Calculated properties

Task: estimate the Stillinger-Weber (force field) result for Cd<sub>2</sub>Zn<sub>2</sub>S<sub>3</sub>Se (#160).
Answer: elastic modulus C<sub>44</sub> 36.96 GPa, Poisson's ratio (Voigt–Reuss–Hill average) 0.265, aggregate compressional wave velocity V<sub>P</sub> 5.084 km s⁻¹, transverse elastic wave velocity in the polycrystal 2.875 km s⁻¹ and elastic Debye temperature θ<sub>D</sub> 334.4 K

Q: What does HSE06 give for Ba<sub>4</sub>PtPd (#12)?
A: The average DOS within approximately ±0.2 eV of the Fermi level is 0.445 states/eV per atom.

Task: estimate the revTPSS result for modified spinel dimagnesium silicate (at 10 GPa).
Answer: calculated band gap 5.2 eV
When Mg2SiO4 (Pnma) at ambient pressure is measured, the optical gap is 8.4 eV (optical absorption and reflectivity).

Q: What does HSE06+D3 give for silicon(IV) fluoride (#15) (+2% biaxial strain in the (001) plane, other dimensions held) (remark: doubtful)?
A: The hole effective mass (harmonic mean over directions) is 7.606 m_0.

Task: estimate the r²SCAN result for Nb<sub>3</sub>Sn<sub>2</sub> (#127).
Answer: average DOS within approximately ±0.2 eV of the Fermi level 0.689 states/eV per atom

Q: What does HSE06+D3 give for ZrSnPtS6 (P3m1) (-0.5% biaxial strain in the (0001) plane)?
A: The cell length a is 3.587 Å, the lattice parameter c is 17.38 Å, the density ρ is 5.124 g/cm³, the mean NN distance is 2.488 Å, the minimum first-shell coordination distance d<sub>min</sub> of Sn is 2.540 Å and the maximum first-shell bond length around tin is 2.541 Å.

Task: estimate the r2SCAN+rVV10 result for delta-dinickel silicide (-0.75% biaxial strain in the (100) plane).
Answer: average DOS within approximately ±0.4 eV of the Fermi level 0.380 states/eV per atom, elastic strain energy 1.235 meV atom⁻¹ and average in-plane stress (tensile positive) -2.577 GPa

Q: What does r2SCAN+D3(BJ) give for Zr4SeS5Te2 (P1) (remark: doubtful: the gap is so narrow that the bands may be crossed or inverted)?
A: The calculated lowest direct bandgap is 0.127 eV.

Q: What does PET-OMat-S (machine-learned potential) give for RhPd (#141) (+3% uniaxial strain along [001])?
A: The cell volume per atom is 15 Å^3/atom.

Q: What does PET-OMat-S (machine-learned potential) give for Cu<sub>4</sub>S<sub>3</sub> (#141)?
A: The cell volume per atom is 19 Å^3/atom.

Q: What does MACE-MPA-0 (machine-learned potential) give for RuVMo<sub>2</sub>N<sub>2</sub> (#38)?
A: The lowest q = 0 optical phonon frequency ν<sub>opt</sub> (minus sign if imaginary) is -121.4 cm-1.

Q: What does HSE06 give for ZrTi<sub>3</sub>Pd<sub>4</sub>In<sub>2</sub>Sb<sub>2</sub> (#5)?
A: The calculated lowest direct bandgap is 0.702 eV and the hole effective mass (harmonic mean over directions) is 0.767 m_0.

Q: What does LDA give for hexagonal Ge<sub>2</sub>Bi<sub>2</sub>Te<sub>5</sub> (#164) (-2.4% biaxial strain in the (0001) plane)?
A: The calculated lowest direct bandgap is 0.755 eV.

Task: estimate the PBEsol+DMFT result for VSn<sub>2</sub> (#181).
Answer: largest persistent d-electron local moment in the paramagnet 0.803 μB, largest instantaneous d-shell moment m<sub>inst</sub> 2.181 μB and mass enhancement m*/m 1.742

Task: estimate the PBEsol+DMFT result for CuPdN<sub>2</sub> (#122).
Answer: largest persistent d-electron local moment in the paramagnet 0.063 μB, largest instantaneous d-shell moment m<sub>inst</sub> 1.251 μB and mass enhancement m*/m 1.067

Task: estimate the BEEF-vdW result for CsPH (#1).
Answer: cell volume per atom 34 Å^3/atom

Task: estimate the PBEsol result for Au2CdSiS2Se2 (Fmm2) (remark: without LO-TO splitting).
Answer: maximum zone-center phonon frequency (no LO-TO splitting) 444 cm-1

Q: What does PBEsol give for WSnO4 (Pnna) (+3% shear strain between [001] and [100])?
A: The average electron effective mass is 1.54 m_0.

Q: What does HSE12s give for MnCuCoAl (#216)?
A: The bulk modulus K is 95 GPa.

Q: What does OFR2 give for γ-brass Cu<sub>9</sub>In<sub>4</sub> (at 10 GPa)?
A: The calculated band gap is 0.0 eV.

Task: estimate the vdW-DF-C09 result for InHSe (P-1).
Answer: E<sub>form</sub> -0.3 eV/atom

Q: What does SG4 give for Pt<sub>4</sub>Ag<sub>3</sub>Sn (#139) (-1.2% biaxial strain in the (110) plane)?
A: The calculated band gap is 0.0 eV.

Task: estimate the AM05 result for LiCu<sub>3</sub>ZrTe<sub>4</sub> (#215).
Answer: bulk modulus K 39 GPa

Task: estimate the r²SCAN result for FeSbO4 (I41md) (spins ferromagnetic).
Answer: cell length a 6.551 Å, lattice parameter c 6.045 Å, density ρ 6.185 g/cm³ and mean NN distance 1.941 Å
When FeSbO4 (rutile, P42/mnm) is measured, the density is 6 g/cm³ (powder).